Calculated properties

TPSS run on CsRbAgSbCl6 in F-43m finished: mh* (harmonic average over directions) = 0.422 m0
r²SCAN run on cubic perovskite BaMoO3, at 5 GPa (remark: without LO-TO splitting) finished: highest optical phonon frequency at Γ = 569 1/cm
GGA-PBE run on orthorhombic tridymite (silica) in C222_1, orthorhombic, +1.5% uniaxial strain along [100], other dimensions held finished: mean nearest-neighbour distance = 1.630 angstrom, minimum distance from Si to its nearest neighbors = 1.624 angstrom, maximum first-shell Si–neighbour separation r_max = 1.637 angstrom
GGA-PBEsol run on ordered Ba0.5Sr0.5ZrO3 in P4/mmm, tetragonal finished: formation energy per atom = -3.39 eV atom⁻¹
MACE-MPA-0 (machine-learned potential) run on HfCrCN in R3m, rhombohedral finished: elastic stiffness c44 = 127.3 GPa, Poisson's ratio νH in the Hill approximation = 0.280, isotropic aggregate VP = 6.108 km/s, transverse elastic wave velocity in the polycrystal = 3.374 km/s, θD^el = 519.6 K
PET-OMat-S (machine-learned potential) run on Mg6STe5 in Cm finished: formation energy per atom = -0.95 eV atom⁻¹
PET-OMat-S+D3(BJ) (machine-learned potential) run on LiAl5S8 in F-43m, cubic finished: bulk modulus = 84 GPa
GGA-PBE run on NbMoSe3Te in P3m1, trigonal finished: N(E) within ~0.2 eV of EF = 0.472 states/eV per atom
r2SCAN+rVV10 run on SnO (tin monoxide) in P4/nmm, tetragonal, on the lattice of PbO finished: computed band gap = 1.17 eV [measured: unstrained SnO (P4/nmm): band gap 0.7 eV]
GGA-PBE run on Sr2CaMoO6 in Fm-3m, cubic, at 4.5 GPa finished: me* = 0.86 m0
optB88-vdW run on ZrMoS4 in P2/m, monoclinic finished: N(E) within ~0.2 eV of EF = 0.664 states/eV per atom
r²SCAN run on NaAgCl2 in P4/mmm, tetragonal finished: computed band gap = 1.88 eV
PBE+D3(BJ) run on VSnSe4 in P-3m1, trigonal, -2% uniaxial strain along [11-20] finished: lattice parameter a = 3.648 angstrom, lattice constant c = 23.47 angstrom, crystallographic density Dx = 6.043 g/cm^3, mean nearest-neighbour distance = 2.600 angstrom, minimum distance from V to its nearest neighbors = 2.526 angstrom, maximum first-shell V–neighbour separation r_max = 2.559 angstrom
HSE06@PBE run on PbSnMoO6 in P312 finished: computed minimum direct energy gap = 2.022 eV
GGA-PBEsol run on Hf5InN6 in C2/m, monoclinic finished: formation energy per atom = -1.52 eV atom⁻¹
PW91 run on HfSiO4 (hafnium silicate) in P-42_1m, tetragonal finished: computed band gap = 3.21 eV [measured: HfSiO4 (amorphous): band gap 6.0 eV]
MACE-MPA-0 (machine-learned potential) run on TiTaSi4 in C2/m, monoclinic, +0.5% biaxial strain in the (001) plane finished: average volume per atom = 14.6 Å³/atom
PET-OMat-S (machine-learned potential) run on BaSrTi2O6 in P4/mmm, -3% uniaxial strain along [001] finished: energy relative to the unstrained structure = 9.469 meV/atom, stress along the uniaxial loading direction (positive for tension) = -8.275 GPa
GW (G₀W₀@PBE) run on Ge2SbAsTe5 in P3m1, trigonal (remark: doubtful: the step to a band edge, which was taken from another method's bands, may not hold here) finished: computed minimum direct energy gap = 0.329 eV
PET-OMat-S (machine-learned potential) run on Sc3V3Tl2C2 in P-4m2, tetragonal, -0.5% biaxial strain in the (110) plane finished: energy relative to the unstrained structure = 0.584 meV/atom, average in-plane stress (σxx + σyy)/2 (tensile > 0) = -1.173 GPa
PBE+D3(BJ) run on hexagonal Laves phase CaMg2 finished: average volume per atom = 27.4 Å³/atom [measured: volume 28.62 Å³/atom (diffraction)]
MACE-MPA-0 (machine-learned potential) run on ScIn2AlO6 in Cm, monoclinic, +1% uniaxial strain along [100], other dimensions held finished: energy relative to the unstrained structure = 0.645 meV/atom, stress along the uniaxial loading direction (positive for tension) = 1.573 GPa
r2SCAN+rVV10 run on B2NP in P-3m1, trigonal finished: crystallographic density Dx = 3.571 g/cm^3, mean nearest-neighbour distance = 1.924 angstrom, lattice parameter a = 2.631 angstrom, lattice constant c = 5.167 angstrom, mean distance between the boron site and the 3 closest atoms = 1.844 angstrom
r²SCAN run on MoAg in Cmmm, orthorhombic, -2.4% biaxial strain in the (100) plane, other dimensions held finished: N(E) within ~0.2 eV of EF = 0.616 states/eV per atom, average vF = 6.289 10⁵ m/s, energy relative to the unstrained structure = 23.30 meV/atom, average in-plane stress (σxx + σyy)/2 (tensile > 0) = -10.01 GPa